r2SCAN meta-GGA run on YTiAsO in P4/nmm finished: volume = 17.4 Å³/atom
r²SCAN+U run on double perovskite Pb2MnWO6 in #62 finished: volume = 13.8 Å³/atom
r2SCAN meta-GGA run on Al1 Ni7 in #225 finished: volume = 10.8 Å³/atom
r2SCAN meta-GGA run on Al4 Ir2 La1 Ni1 in #166 finished: volume = 17.1 Å³/atom
r2SCAN meta-GGA run on Cs2 P4 Si1 Zn3 in #21 finished: volume = 23.9 Å³/atom
r2SCAN meta-GGA run on B4 C3 Co4 Y3 in #139 finished: volume = 11.5 Å³/atom
r2SCAN meta-GGA run on Ba2Au3In4Sn in P-4m2 finished: volume = 27.1 Å³/atom
r²SCAN+rVV10 run on Ba1 Ca2 Cs3 I9 in #164 finished: volume = 49.9 Å³/atom
r2SCAN meta-GGA run on Cu1 La2 S4 in #11 finished: volume = 22.0 Å³/atom; vs observed: Cu1 La2 S4 (P21/c): volume = 21.90 Å³/atom (diffraction)
r²SCAN+rVV10 run on S4 Sb1 Tl3 in #2 finished: volume = 27.5 Å³/atom; vs observed: S4 Sb1 Tl3 (P1): volume = 27.74 Å³/atom (diffraction)
r2SCAN meta-GGA run on CsLi3(NO3)4 in R32 finished: volume = 12.3 Å³/atom
r2SCAN meta-GGA run on O2 Si1 in #64 finished: volume = 17.2 Å³/atom; vs observed: O2 Si1 (P3221): volume = 12.54 Å³/atom (diffraction)